G0W0 with spin-orbit coupling predicts that Ba2WO5 (P1) has a calculated energy gap of 5.3 eV. Experiment gives Ba2WO5 (Pnma) a band gap of 3.9 eV (powder, UV-vis diffuse reflectance).